When aluminum tungsten nitride (AlWN₂) (#194) is calculated with PBEsol, the ρ is 10.68 g cm⁻³, the mean nearest-neighbor separation is 2.066 angstrom, the lattice parameter a is 2.826 angstrom, the lattice constant c is 10.75 angstrom and the average Al-site bond length (6 nearest neighbors) is 2.014 angstrom.
When silicon carbide (#166) is calculated with LDA, the Voigt–Reuss–Hill shear modulus is 165.9 GPa, the modulus of elasticity (Hill average) is 392.0 GPa, the c11 is 482.1 GPa, the c12 is 80.58 GPa and the c13 is 51.24 GPa. As measured, SiC (phase not stated) has a shear modulus of 181 GPa (ceramic, 99.99% purity). As measured, SiC (α, P63mc) has a Young's modulus of 430 GPa (polycrystal, dynamic resonance).
When magnesium tin zinc oxide (Mg₄SnZnO₆) (#10) (pressure: 2 GPa) is calculated with PBEsol, the volume is 10 Å³ per atom.
We ran MACE-MPA-0 (machine-learned potential) on palladium dioxide (#141) and found that its formation energy per atom is -0.3 eV per atom.
When Sr2ZrNbO6 (Amm2) (at 2 GPa) is calculated with RPBE, the volume is 14 Å³ per atom.
When tungsten tin carbide (W₃SnC) (#221) (fixed Mn₃SnC cell) is calculated with PBEsol, the calculated Eg is 0.0 eV.
We ran r2SCAN on rubidium silver telluride (Rb₅AgTe₃) (#189) (pressure: 2 GPa) and found that its lattice parameter a is 9.450 angstrom, its lattice constant c is 4.808 angstrom, its ρ is 4.099 g cm⁻³, its mean nearest-neighbor separation is 3.186 angstrom, its smallest first-neighbour distance of tellurium is 2.767 angstrom and its first-shell Te bond distance (max.) is 2.767 angstrom.
We ran PBE on zincblende indium phosphide (remark: without LO-TO splitting) and found that its highest phonon wavenumber at q = 0 (without LO–TO splitting) is 284 cm⁻¹. Measurements on InP (F-43m) find a highest zone-centre phonon of 306.9 cm⁻¹ (zinc blende (B3), confocal micro-Raman).